According to PET-OMat-S+D3(BJ) (machine-learned potential), InGa3Se3S (No. 156) ((0001)-plane biaxial strain: -1%) has a mean atomic volume of 24.5 Å³/atom.
At the DFT (PBEsol) level, CuSnF6 (R-3) (-1% uniaxial strain along [0001]) shows a mean atomic volume of 13.5 Å³/atom. In the lab, unstrained CuSnF6 (R-3) shows a volume of 13.12 Å³/atom (diffraction).
According to DFT (PBE), CaCd2Zn3O6 (No. 156) has a harmonic average of the effective mass of holes over crystal directions of 0.515 m_0.
According to DFT (PBE), orthorhombic Mo2C (+1.5% axial strain in the [100] direction) has an electronic density of states near the Fermi level (within about 0.4 eV) of 0.607 states/eV per atom, an E(ε) − E(0) of 2.445 meV atom⁻¹ and a σ (uniaxial, tension positive) of 4.379 GPa.
According to DFT (PBE), V2MnFe (P4/mmm) has a total magnetic moment per atom of 0.15 μ_B/atom.
According to MACE-MPA-0+D3(BJ) (machine-learned potential), ZnHfO3 (No. 161) has a mean atomic volume of 11.7 Å³/atom.
According to PW91, ordered Si0.5Ge0.375Sn0.125 (No. 6) (+1.5% (100) biaxial strain, out-of-plane dimension fixed) has a calculated band-gap energy of 0.00 eV.
According to DFT (PBE), AuInSe2 (I4/mcm) (on the lattice of TlInSe2) has a calculated band-gap energy of 0.00 eV.
According to hybrid DFT (HSE06), a sheet of InSbSe2Te (on the lattice of BiSbSe2Te) has a calculated E_g (direct) of 1.601 eV.
At the DFT (PBE) level, CoFePdNi5 (No. 123) shows an electronic density of states near the Fermi level (within about 0.2 eV) of 1.335 states/eV per atom, a spin polarization near E_F of -76.99 % and a max. atomic spin moment m_s of 3.108 μ_B.
According to DFT (PBEsol), a nanosheet of C (uniaxially strained in-plane by +1%, normal to a shortest lattice vector) (remark: without LO-TO splitting) has a maximum zone-center phonon frequency (no LO-TO splitting) of 1569 cm^-1.
At the LDA (VWN) level, TiWC2 (No. 166) (at the lattice parameters of ZrWC2) shows an electronic density of states near the Fermi level (within about 0.2 eV) of 0.366 states/eV per atom and an average v_F of 5.233 10⁵ m/s.
At the PET-MAD-S 1.6 (machine-learned potential) level, CdZn5O6 (No. 8) ((100)-plane biaxial strain: +1.6%) shows a mean atomic volume of 12.6 Å³/atom.
According to DFT (PBEsol), zinc blende ZnSe (No. 216) ((001)-plane biaxial strain: +1%) has an E(ε) − E(0) of 0.972 meV atom⁻¹ and a mean in-plane normal stress in the tension-positive convention of 0.764 GPa.
At the DFT (PBEsol) level, K4Cl3Br (R-3m) (+3% biaxial strain in the (0001) plane, other dimensions held) (remark: without LO-TO splitting) shows a maximum zone-center phonon frequency (no LO-TO splitting) of 173 cm^-1.
According to HSEsol, spinel ZnIn2O4 (No. 227) has a calculated E_g (direct) of 2.636 eV.